SevenNet-l3i5 (machine-learned potential) run on ordered In2Sb0.5As2.5 in #44, on the lattice of In4GaAs5 finished: min. optical phonon freq. at Γ (imag. as negative) = -39.48 cm-1
r²SCAN run on GaIn3Sc4Sr4 in #107 finished: min. optical phonon freq. at Γ (imag. as negative) = 61.14 cm-1
r²SCAN run on B20 AlPt in #198, +1.5% shear strain between [110] and [001] finished: min. optical phonon freq. at Γ (imag. as negative) = 98.06 cm-1
PBEsol run on Ag2KCsO4 in #5, -3% biaxial strain in the (001) plane finished: min. optical phonon freq. at Γ (imag. as negative) = 57.88 cm-1, average high-frequency dielectric constant = 4.013, zero-frequency electronic refractive index (directional average) = 2.003
PET-OMat-S+D3(BJ) (machine-learned potential) run on N2SeS2O2 in #15, at 1 GPa finished: min. optical phonon freq. at Γ (imag. as negative) = 62.93 cm-1
r²SCAN run on rocksaline MoMgN2, -2% uniaxial strain along [0001] finished: min. optical phonon freq. at Γ (imag. as negative) = 131.5 cm-1, κl,avg (300 K) = 59.03 W/mK, in-plane (⊥ c) lattice thermal conductivity at 300 K = 70.25 W/mK, c-axis κ_lat at 300 K = 36.60 W/mK, average κL at 300 K (isotopically pure) = 73.56 W/mK
PBEsol run on Al3Cu2Rh in #65 finished: min. optical phonon freq. at Γ (imag. as negative) = 74.75 cm-1, EPC constant λ = 0.255, average distance an electron travels between collisions at 300 K = 18.52 nm
PBEsol run on Na2Se5 in #12, on the lattice of Na2Te5 finished: min. optical phonon freq. at Γ (imag. as negative) = -61.97 cm-1
PBEsol run on V3Ba2O9 in #4, +1% biaxial strain in the (001) plane finished: min. optical phonon freq. at Γ (imag. as negative) = 49.36 cm-1
PET-OMat-S (machine-learned potential) run on AgPdCa in #74 finished: min. optical phonon freq. at Γ (imag. as negative) = 60.15 cm-1
PET-MAD-S 1.6 (machine-learned potential) run on InAg2Ca in #225, at 1.5 GPa finished: min. optical phonon freq. at Γ (imag. as negative) = 79.27 cm-1
PBEsol run on Ti4ZnCoN2 in Amm2, +2.4% biaxial strain in the (010) plane finished: min. optical phonon freq. at Γ (imag. as negative) = -40.75 cm-1
PBEsol run on γ-Si3N4 in #227, +1.8% shear strain between [001] and [110] finished: min. optical phonon freq. at Γ (imag. as negative) = 306.4 cm-1, average high-frequency dielectric constant = 5.318, zero-frequency electronic refractive index (directional average) = 2.306; vs experiment: unstrained Si3N4 (P63/m): electronic permittivity = 4; unstrained Si3N4 (amorphous): refractive index = 2.02 (at 633 nm)
r²SCAN run on full-Heusler AlCo2Cr, +1% biaxial strain in the (001) plane finished: min. optical phonon freq. at Γ (imag. as negative) = 242.1 cm-1
r²SCAN run on WCaO4 in #13, -1.6% biaxial strain in the (100) plane finished: min. optical phonon freq. at Γ (imag. as negative) = 86.80 cm-1, average high-frequency dielectric constant = 3.949, zero-frequency electronic refractive index (directional average) = 1.987; vs experiment: unstrained WCaO4 (scheelite, I41/a): electronic permittivity = 3.75 (along c); unstrained WCaO4 (tetragonal, I41/a): refractive index = 1.92 (anisotropic)
HSE06 run on AlAu2Cd in #123 finished: min. optical phonon freq. at Γ (imag. as negative) = -35.55 cm-1
rev-vdW-DF2 run on TeSbBr in #156 finished: min. optical phonon freq. at Γ (imag. as negative) = 74.56 cm-1, κl,avg (300 K) = 2.200 W/mK, in-plane (⊥ c) lattice thermal conductivity at 300 K = 2.860 W/mK, c-axis κ_lat at 300 K = 0.880 W/mK, average κL at 300 K (isotopically pure) = 2.217 W/mK
PET-MAD-S 1.6 (machine-learned potential) run on In2GeS in #166 finished: min. optical phonon freq. at Γ (imag. as negative) = 62.21 cm-1
PBEsol run on ordered AlP0.2Sb0.8 in #82 finished: min. optical phonon freq. at Γ (imag. as negative) = 79.60 cm-1, average high-frequency dielectric constant = 11.48, κl,avg (300 K) = 24.40 W/mK, in-plane (⊥ c) lattice thermal conductivity at 300 K = 24.16 W/mK, c-axis κ_lat at 300 K = 24.88 W/mK, average κL at 300 K (isotopically pure) = 24.74 W/mK
HSE06 run on La2Cd2Sb2N in #139 finished: min. optical phonon freq. at Γ (imag. as negative) = 42.89 cm-1
r²SCAN run on GaAlSe5 in #82, at 0.5 GPa finished: min. optical phonon freq. at Γ (imag. as negative) = 92.61 cm-1, average high-frequency dielectric constant = 8.866, zero-frequency electronic refractive index (directional average) = 2.978, birefringence Δn (ne − no) = -0.660
optPBE-vdW run on TiBaN2 in #129 finished: min. optical phonon freq. at Γ (imag. as negative) = 80.02 cm-1
PBEsol run on Ba3AsBr3 in #221 finished: min. optical phonon freq. at Γ (imag. as negative) = 24.01 cm-1, birefringence Δn (ne − no) = 0.000
PBEsol run on D022 InPd3, +1% biaxial strain in the (110) plane finished: min. optical phonon freq. at Γ (imag. as negative) = 134.3 cm-1
SG4 run on Ga4InP3Sb2 in #160, +3% biaxial strain in the (0001) plane (remark: doubtful: differences from other cells or methods may come from unequal k-meshes, smearings or other settings) finished: min. optical phonon freq. at Γ (imag. as negative) = 33.83 cm-1
r²SCAN+D3(BJ) run on Lu2S3 in #62 finished: min. optical phonon freq. at Γ (imag. as negative) = 47.25 cm-1
PET-MAD-S 1.6 (machine-learned potential) run on HfZnF6 in #148 finished: min. optical phonon freq. at Γ (imag. as negative) = 89.91 cm-1
PET-MAD-S 1.6 (machine-learned potential) run on Au5Pt in #12 finished: min. optical phonon freq. at Γ (imag. as negative) = 55.46 cm-1
HSE06 run on Pt4Ir in #87, +2% uniaxial strain along [110], other dimensions held finished: min. optical phonon freq. at Γ (imag. as negative) = 73.70 cm-1
PET-OMat-S (machine-learned potential) run on SnCa2Te3 in #164 finished: min. optical phonon freq. at Γ (imag. as negative) = 53.24 cm-1, κl,avg (300 K) = 2.037 W/mK, in-plane (⊥ c) lattice thermal conductivity at 300 K = 2.107 W/mK, c-axis κ_lat at 300 K = 1.898 W/mK, average κL at 300 K (isotopically pure) = 2.069 W/mK
HSE06 run on CdBa3N2O in #123, on the lattice of Ba3CoN2O finished: min. optical phonon freq. at Γ (imag. as negative) = 57.27 cm-1
r²SCAN run on Al2Hf in #65 finished: min. optical phonon freq. at Γ (imag. as negative) = 135.2 cm-1